indium monotelluride-I was studied in r²SCAN+rVV10, where its bulk modulus K equals 25 GPa. When it is measured, the bulk modulus is 28.7 GPa (high-pressure diffraction). MnAlCrO4 (Imma) was studied in r²SCAN+U, where its theoretical energy band gap equals 2.99 eV. Fe$_4$NiAl$_8$ (I4/mmm) (double counting: fixed, kelvin: 600) was studied in PBEsol+DMFT at 600 K with a fixed double counting, where its proportion of states on the magnetic ions at the poorer edge of the DMFT band gap, defined as 0 if the gap is absent or set by a broad band equals 0.0 %. MnRh$_2$Se$_4$ (Cm) was studied in r²SCAN+rVV10, where its formation energy per atom equals -0.59 eV/atom. Within DFT-PBE, Ti$_3$Co$_5$Al$_3$ (P3m1) is found to have a formation energy per atom of -0.58 eV/atom. Tl$_2$ThCl$_6$ (C2/c) was studied in r²SCAN+rVV10, where its formation energy per atom equals -2.02 eV/atom. Within DFT-r2SCAN, GdMn$_2$PN (Cmcm) is found to have a formation energy per atom of -1.09 eV/atom. Within DFT-r2SCAN, KCuAsO4 (I-4) is found to have a formation energy per atom of -1.41 eV/atom. Within DFT-r2SCAN, Cu$_3$Co$_3$O$_8$ (Pmm2) is found to have a formation energy per atom of -1.02 eV/atom. Sc2S3-type lutetium(III) selenide was studied in PBEsol, quasi-harmonic to first order, where its orientationally averaged linear TEC α at room temperature (GGA-PBEsol) equals 10.8 ppm/K, its average linear thermal expansion coefficient from 300 to 1000 K calculated with PBEsol equals 11.1 ppm/K, its PBEsol Grüneisen parameter γ at room temperature equals 0.96 and its PBEsol temperature derivative of pressure at constant volume at room temperature equals 1.47 MPa/K. Within DFT-PBEsol, Ba$_2$CuF$_6$ (Cmce) (remark: the magnetic order is undecided) is found to have a largest site-resolved magnetic moment of 0.70 μ_B, a spontaneous magnetization of 0.09 T and a lowest energy among non-FM spin configurations, referenced to FM of 0.0 meV per magnetic atom. Within DFT-PBE, Ta4Fe5Si3 (Amm2) (no spin) is found to have a mean atomic volume of 13.0 Å^3/atom. dicobalt nitride (Pnnm) was studied in DFT-r2SCAN, where its volumetric mass density equals 7.97 g/cc, its formation energy ΔE$_{cp}$ relative to the most competing phases equals 197 meV/atom, its atomisation energy per atom equals 4.56 eV/atom and its density of states at the Fermi energy equals 0.30 per eV per atom. Experiment gives it a density of 7.66 g/cm³ (X-ray density). CaCo2P2 (I4/mmm) was studied in DFT-PBE, where its net magnetization equals 0.24 μ_B/atom. Within DFT-r2SCAN, Li2HfN2 (P42/nnm) is found to have a theoretical direct gap E$_g$^dir of 1.29 eV. Within DFT-HSE06, lutetium oxychloride (C2/m) is found to have a theoretical direct gap E$_g$^dir of 6.13 eV.